Calculations on a (100) film of PdNiP (about 14 Å thick (on the ordered crystal's own axes), with Co for the outermost Ni) with PBEsol yield a work function φ of 5.08 eV. Calculations on the (101) surface of CaAuBi2 (space group P4/nmm) (12.6 Å film) with HISS yield a work function φ of 4.31 eV. With r2SCAN+rVV10, we obtain for the (110) surface of Ni3Te2Se4 (space group C2/m) (10.8 Å film) a work function φ of 5.34 eV. Calculations on a (110)-oriented FeGeO3 clinopyroxene surface (space group C2/c) (slab thickness = 13.0 Å) with PBEsol yield a work function φ of 4.60 eV. With SOGGA, we obtain for the (11-20) surface of Fe5Ge (space group P-3m1) (4.0 Å film) a work function φ of 4.76 eV. With PBEsol, we obtain for a (100)-oriented Sr2Pd2Ag surface (space group P4/mbm) (slab thickness = 14.8 Å) a work function φ of 2.49 eV. Calculations on a (010) film of CaPtGa2 (about 10 Å thick, with Sr for the outermost Ca) with HSE06 yield a work function φ of 2.32 eV. With r2SCAN, we obtain for a (110)-oriented Pt2PdB surface (space group Cmcm) (slab thickness = 9.7 Å) a work function φ of 5.34 eV. In the lab, TiPt3 (Pm-3m) shows a work function of 5.02 eV (single crystal, (111) face, ultraviolet photoelectron spectroscopy). With HISS, we obtain for a (100)-oriented TiPt3 surface (space group I4/mmm) (slab thickness = 3.9 Å) a work function φ of 5.04 eV. With r2SCAN+rVV10, we obtain for the (100) surface of Sr2PbGe2 (space group Cmmm) (4.0 Å film) a work function φ of 3.48 eV. Calculations on a (110)-oriented RuCo2GeSi2 surface (space group P4mm) (slab thickness = 4.1 Å) with r2SCAN (remark: doubtful) yield a work function φ of 4.71 eV. Calculations on a (100)-oriented Ca2AlF8 surface (space group C2/m) (slab thickness = 8.8 Å) with WC yield a work function φ of 7.61 eV. Calculations on a (101)-oriented Sc5Ru4Ga surface (space group P4/mmm) (slab thickness = 9.4 Å) with LDA yield a work function φ of 3.88 eV. Calculations on a (11-20)-oriented BaSc2S3 surface (space group P-3m1) (slab thickness = 5.7 Å) with r2SCAN yield a work function φ of 2.26 eV. With r2SCAN, we obtain for the (001) surface of Ta3Au2 (space group I4/mmm) (15.2 Å film) a work function φ of 4.92 eV. With LDA, we obtain for a (100)-oriented Ca2CuO3 surface (space group Immm) (slab thickness = 8.1 Å) a work function φ of 3.37 eV.